Simulation summary

| compound | space group | system | experiment | theory | remark | result |
|---|---|---|---|---|---|---|
| Cd5ZnTe6 | R3, rhombohedral | substitutional arsenic impurity at the tellurium site (As_Te) (site 4 of 4), on 1 of 12 sublattice sites | - | PBEsol+D3 | - | computed largest Eg near the Fermi energy 0.839 eV; computed gap between the highest occupied and lowest unoccupied levels 0.000 eV |
| ScIn3GaN5 | R3m, rhombohedral | neutral nitrogen vacancy (V_N) (next to 3 In and 1 Sc), 30-site supercell | - | r2SCAN+D3(BJ) | doubtful: the moment doesn't fit the electron count, so bands are partly filled on this k-mesh | computed largest Eg near the Fermi energy 1.068 eV; computed gap between the highest occupied and lowest unoccupied levels 0.000 eV |
| Te2SeO7 | - | substitutional vanadium impurity at the tellurium site in a sheet, on 1 of 8 sublattice sites | - | DFT-PBEsol | doubtful | computed largest Eg near the Fermi energy 1.678 eV |
| Cs2PoBr6 | Fm-3m, cubic | - | - | N12-SX | - | computed largest Eg near the Fermi energy 3.426 eV; computed gap between the highest occupied and lowest unoccupied levels 3.426 eV |
| Al6NP4As | Pm, monoclinic | - | - | DD-r2SCANH | - | computed largest Eg near the Fermi energy 1.225 eV; computed gap between the highest occupied and lowest unoccupied levels 1.225 eV |
| In3Al3P5Sb | Pm, monoclinic | - | - | DFT (r2SCAN) | - | computed largest Eg near the Fermi energy 0.578 eV; computed gap between the highest occupied and lowest unoccupied levels 0.578 eV |
| TiGeN2O | Cc, monoclinic | substitutional silicon impurity at the germanium site (Si_Ge), on 1 of 6 sublattice sites | - | DD-RSH-CAM | - | computed largest Eg near the Fermi energy 5.039 eV; computed gap between the highest occupied and lowest unoccupied levels 5.039 eV |
| Rb2Co2NiS4 | Fmmm, orthorhombic | substitutional palladium impurity at the nickel site (Pd_Ni), on 1 of 4 sublattice sites | - | hybrid DFT (HSE06) | - | computed largest Eg near the Fermi energy 1.961 eV; computed gap between the highest occupied and lowest unoccupied levels 1.961 eV; total spin magnetic moment of the cell 8 Bohr magnetons; largest atomic spin magnetic moment 1.072 Bohr magnetons |
| La4NS3Cl3 | P63mc | Si substituting for N, 1 in 4 | - | DFT (r2SCAN) | - | computed largest Eg near the Fermi energy 1.418 eV; computed gap between the highest occupied and lowest unoccupied levels 0.000 eV |
| chalcopyrite ZnGeAs2 | I-42d | Re substituting for Zn, 1 in 8 | undoped ZnGeAs2 (I-42d): band gap = 1.15 eV | hybrid DFT (HSE06) | - | computed largest Eg near the Fermi energy 0.682 eV; computed gap between the highest occupied and lowest unoccupied levels 0.000 eV |
| ZnAl2Te4 | P-42m | Ga substituting for Al, 1 in 8 | - | DD-r2SCANH | - | computed largest Eg near the Fermi energy 2.275 eV; computed gap between the highest occupied and lowest unoccupied levels 2.275 eV |
| LaPO4 | P21/c | - | optical gap = 8.0 eV (host exciton creation energy near 10 K) | hybrid DFT (HSE06) | - | computed largest Eg near the Fermi energy 7.453 eV; computed gap between the highest occupied and lowest unoccupied levels 7.453 eV |
| Sr4Hf3TiO12 | P-1, triclinic | - | - | DD-RSH-CAM | - | computed largest Eg near the Fermi energy 5.809 eV; computed gap between the highest occupied and lowest unoccupied levels 5.809 eV |
| GaAl3P2As2 | R3m, rhombohedral | neutral copper interstitial (Cu_i), 32-site supercell | - | hybrid DFT (HSE06) | - | computed largest Eg near the Fermi energy 1.695 eV; computed gap between the highest occupied and lowest unoccupied levels 0.000 eV |
| Y2In3Al3N8 | P-4, tetragonal | neutral aluminum vacancy (V_Al) (site 1 of 2), 32-site supercell | - | DD-r2SCANH | doubtful: the moment doesn't fit the electron count, so bands are partly filled on this k-mesh | computed largest Eg near the Fermi energy 0.584 eV; computed gap between the highest occupied and lowest unoccupied levels 0.000 eV; total spin magnetic moment of the cell 2 Bohr magnetons; largest atomic spin magnetic moment 0.592 Bohr magnetons |
| Ti4Pt3NiGe4 | Amm2, orthorhombic | substitutional arsenic impurity at the germanium site (As_Ge) (next to 4 Pt), on 1 of 8 sublattice sites | - | hybrid DFT (HSE06) | - | computed largest Eg near the Fermi energy 0.914 eV; computed gap between the highest occupied and lowest unoccupied levels 0.000 eV |
| BaSr2CaTe4 | P2/m | - | - | GW (G0W0 from r2SCAN) | - | computed largest Eg near the Fermi energy 2.809 eV; computed gap between the highest occupied and lowest unoccupied levels 2.809 eV |
| BaSr4O5 | C2/m, monoclinic | substitutional selenium impurity at the oxygen site (Se_O) (next to 2 Ba and 4 Sr), 10% Se doping | - | DFT-PBEsol | - | computed largest Eg near the Fermi energy 2.689 eV; computed gap between the highest occupied and lowest unoccupied levels 2.689 eV |
| Ba3NiO4 | R-3c, rhombohedral | substitutional tin impurity at the nickel site (Sn_Ni), on 1 of 4 sublattice sites | - | hybrid DFT (HSE06) | - | computed largest Eg near the Fermi energy 3.094 eV; computed gap between the highest occupied and lowest unoccupied levels 3.094 eV; total spin magnetic moment of the cell 6 Bohr magnetons; largest atomic spin magnetic moment 1.526 Bohr magnetons |
| scandium sesquitelluride | P-1, triclinic | neutral tellurium vacancy (V_Te) (5-fold site), 30-site supercell | - | r2SCAN+D3(BJ) | doubtful: the moment doesn't fit the electron count, so bands are partly filled on this k-mesh | computed largest Eg near the Fermi energy 0.518 eV; computed gap between the highest occupied and lowest unoccupied levels 0.000 eV |
| Zn3S2Te | P3m1, trigonal | substitutional iodine impurity at the sulfur site (I_S) (site 1 of 2), 12.5% I doping | - | hybrid DFT (HSE06) | - | computed largest Eg near the Fermi energy 0.984 eV; computed gap between the highest occupied and lowest unoccupied levels 0.000 eV |
| Na3VBr6 | C2 | neutral Na vacancy (site 2 of 3), 30-atom cell | - | WC | - | computed largest Eg near the Fermi energy 0.948 eV; computed gap between the highest occupied and lowest unoccupied levels 0.000 eV |
| tetragonal double perovskite barium holmium tantalate | - | substitutional fluorine impurity at the oxygen site (F_O) (6-fold site), 16.7% F doping | - | DD-RSH-CAM | doubtful | computed largest Eg near the Fermi energy 5.540 eV; total spin magnetic moment of the cell 3.741 Bohr magnetons; largest atomic spin magnetic moment 3.940 Bohr magnetons |
| 6H-carborundum | P6_3mc, hexagonal | substitutional germanium impurity at the carbon site (Ge_C) (site 1 of 3), 4.17% Ge doping | undoped SiC (6H, P63mc): band gap = 3.0 eV (300 K) | HSE12s | doubtful: the cell isn't fully relaxed | computed largest Eg near the Fermi energy 1.077 eV; computed gap between the highest occupied and lowest unoccupied levels 1.077 eV |